Simulation summary

We ran SCAN on Pb$_{2}$SiGe$_{3}$ (space group P3m1, No. 156) (biaxially strained by +2% in the (0001) plane) and found that its N(E) within ~0.2 eV of E$_{F}$ is 0.165 states/eV per atom.
When a 2D sheet of VOCl (ε$_{biax}$ = +1.2% in plane) is calculated with DFT-LDA, the N(E) within ~0.2 eV of E$_{F}$ is 0.853 states/eV per atom, the spin polarization P close to the Fermi level is 94.79 % and the maximum local spin moment is 1.469 μB.
When PtTiSi$_{2}$ (space group Pmn2$_{1}$, No. 31) (biaxially strained by +3% in the (001) plane) is calculated with DFT (PBE), the N(E) within ~0.2 eV of E$_{F}$ is 0.399 states/eV per atom, the E$_{strained}$ − E$_{unstrained}$ is 20.12 meV per atom and the average in-plane stress (tensile positive) is 6.573 GPa.
When eta-Sn$_{4}$Au (space group Ccce, No. 68) (biaxially strained by +0.5% in the (001) plane) is calculated with WC, the N(E) within ~0.2 eV of E$_{F}$ is 0.458 states/eV per atom.
We ran DFT (PBE) on Sn$_{2}$Fe$_{3}$Mo$_{3}$ (space group Amm2, No. 38) (uniaxial strain ε = -2.4% along [001]) and found that its N(E) within ~0.2 eV of E$_{F}$ is 0.574 states/eV per atom, its spin polarization P close to the Fermi level is 5.02 % and its maximum local spin moment is 2.451 μB.
When VTaS$_{5}$ (space group I4mm, No. 107) is calculated with TPSS, the N(E) within ~0.2 eV of E$_{F}$ is 0.587 states/eV per atom.
When monoclinic PdPtNi2O4 (space group C2/m, #12) (+2.4% biaxial strain in the (100) plane) is calculated with DFT-LDA, the N(E) within ~0.2 eV of E$_{F}$ is 0.694 states/eV per atom, the E$_{strained}$ − E$_{unstrained}$ is 11.76 meV per atom and the average in-plane stress (tensile positive) is 7.677 GPa.
When GaAuSSe (space group Cm, No. 8) (ε$_{biax}$ = +1% in the (001) plane, all other strains zero) is calculated with PBE+D4 (remark: doubtful), the N(E) within ~0.2 eV of E$_{F}$ is 0.126 states/eV per atom.
We ran AM05 on body-centered cubic Na and found that its N(E) within ~0.2 eV of E$_{F}$ is 0.440 states/eV per atom, its mean Fermi velocity ⟨v$_{F}$⟩ is 11.13 10⁵ m/s, its G$_{H}$ is 4.54 GPa, its VRH Young's modulus is 11.76 GPa, its elastic stiffness coefficient c$_{11}$ is 12.68 GPa and its elastic stiffness coefficient c$_{12}$ is 7.98 GPa. When it is measured, the shear modulus is 2.1 GPa (Voigt-Reuss-Hill average of measured elastic constants), the Young's modulus is 6.8 GPa (bcc), the C11 is 7.32 GPa (single crystal, 298 K) and the C12 is 6.47 GPa (bcc, single crystal, 299 K).
When NbTiC (space group P3m1, No. 156) (biaxially strained by -0.5% in the (0001) plane) is calculated with DFT (r2SCAN), the N(E) within ~0.2 eV of E$_{F}$ is 0.943 states/eV per atom and the mean Fermi velocity ⟨v$_{F}$⟩ is 2.684 10⁵ m/s.
When Sc$_{4}$C$_{2}$Ge (space group R3m, No. 160) is calculated with DFT-LDA, the N(E) within ~0.2 eV of E$_{F}$ is 0.499 states/eV per atom.
We ran DFT (PBE) on Hg2BiBr (space group R-3m) (at 6 GPa) and found that its N(E) within ~0.2 eV of E$_{F}$ is 0.442 states/eV per atom and its mean Fermi velocity ⟨v$_{F}$⟩ is 6.781 10⁵ m/s.
We ran AM05 on Cu$_{3}$Ni$_{3}$LiGe (space group Amm2, No. 38) and found that its N(E) within ~0.2 eV of E$_{F}$ is 0.470 states/eV per atom.
We ran DFT (PBEsol) on PtRuMn$_{6}$C$_{2}$ (space group P4/mmm, No. 123) (remark: doubtful) and found that its N(E) within ~0.2 eV of E$_{F}$ is 0.692 states/eV per atom, its spin polarization P close to the Fermi level is 5.55 % and its maximum local spin moment is 3.006 μB.
We ran TPSS on VSiC$_{2}$ (space group P3m1, No. 156) and found that its N(E) within ~0.2 eV of E$_{F}$ is 0.225 states/eV per atom.
When SrPtAs (space group P63/mmc) (-1.2% uniaxial strain along [1-100]) is calculated with DFT (PBE), the N(E) within ~0.2 eV of E$_{F}$ is 0.631 states/eV per atom, the E$_{strained}$ − E$_{unstrained}$ is 1.113 meV per atom and the σ$_{uniaxial}$ (tensile > 0) is -1.223 GPa.
When PdZrTe$_{4}$ (space group P2/m, No. 10) is calculated with DFT (PBEsol), the N(E) within ~0.2 eV of E$_{F}$ is 0.563 states/eV per atom.
We ran DFT (r2SCAN) on SnGe$_{3}$ (space group P3m1, No. 156) (biaxially strained by +0.8% in the (0001) plane) and found that its N(E) within ~0.2 eV of E$_{F}$ is 0.045 states/eV per atom.
We ran vdW-DF-cx on BiSb$_{3}$SeTe$_{5}$ (space group Imm2, No. 44) (biaxially strained by -0.75% in the (001) plane) and found that its N(E) within ~0.2 eV of E$_{F}$ is 0.599 states/eV per atom.
When InB$_{2}$N$_{2}$Sb (space group P3m1, No. 156) is calculated with r2SCAN+rVV10, the N(E) within ~0.2 eV of E$_{F}$ is 0.122 states/eV per atom.
When TiZr$_{2}$N$_{3}$ (space group Immm, No. 71) is calculated with DFT (r2SCAN), the N(E) within ~0.2 eV of E$_{F}$ is 0.399 states/eV per atom.
When BiPt (space group P6$_{3}$/mmc, No. 194) (in the PtSn lattice) is calculated with DFT (r2SCAN), the N(E) within ~0.2 eV of E$_{F}$ is 0.400 states/eV per atom and the mean Fermi velocity ⟨v$_{F}$⟩ is 9.694 10⁵ m/s.
We ran DFT (r2SCAN) on fcc Ti (uniaxial strain ε = +0.8% along [110]) and found that its N(E) within ~0.2 eV of E$_{F}$ is 1.518 states/eV per atom and its mean Fermi velocity ⟨v$_{F}$⟩ is 3.650 10⁵ m/s.
We ran DFT (PBEsol) on a 2D sheet of WVTe$_{4}$ and found that its N(E) within ~0.2 eV of E$_{F}$ is 0.587 states/eV per atom, its spin polarization P close to the Fermi level is -20.92 % and its maximum local spin moment is 0.439 μB.
We ran rVV10 on rock-salt BiSe and found that its N(E) within ~0.2 eV of E$_{F}$ is 0.727 states/eV per atom and its mean Fermi velocity ⟨v$_{F}$⟩ is 9.872 10⁵ m/s.
We ran revPBE on VGaCGe (space group P3m1, No. 156) (under 3 GPa) and found that its N(E) within ~0.2 eV of E$_{F}$ is 0.614 states/eV per atom and its spin polarization P close to the Fermi level is -9.41 %.
When ZrCo$_{2}$Si$_{2}$ (space group I4/mmm, No. 139) (biaxially strained by -3% in the (110) plane) is calculated with DFT (PBE), the N(E) within ~0.2 eV of E$_{F}$ is 0.571 states/eV per atom, the E$_{strained}$ − E$_{unstrained}$ is 32.33 meV per atom and the average in-plane stress (tensile positive) is -13.10 GPa.
We ran DFT (PBE) on HfWCGe (space group R3m) and found that its N(E) within ~0.2 eV of E$_{F}$ is 0.378 states/eV per atom and its mean Fermi velocity ⟨v$_{F}$⟩ is 4.389 10⁵ m/s.
When Al$_{4}$Sr (space group I4/mmm, No. 139) (biaxially strained by +3% in the (110) plane) is calculated with PW91, the N(E) within ~0.2 eV of E$_{F}$ is 0.292 states/eV per atom, the E$_{strained}$ − E$_{unstrained}$ is 14.06 meV per atom and the average in-plane stress (tensile positive) is 3.121 GPa.
When GaInNSb (space group P3m1, No. 156) (biaxially strained by -0.5% in the (0001) plane) is calculated with DFT-LDA, the N(E) within ~0.2 eV of E$_{F}$ is 0.220 states/eV per atom.
When AlSc$_{2}$P$_{3}$ (space group P-6m2, No. 187) (under 5 GPa) is calculated with DFT (PBEsol), the N(E) within ~0.2 eV of E$_{F}$ is 0.193 states/eV per atom.
We ran rev-vdW-DF2 on NaCl-type LaS (under 3 GPa) and found that its N(E) within ~0.2 eV of E$_{F}$ is 0.567 states/eV per atom, its mean Fermi velocity ⟨v$_{F}$⟩ is 6.960 10⁵ m/s, its ħω_p (directional average) is 5.814 eV and its orientation-averaged ρλ product is 11.02 10⁻¹⁶ Ω m².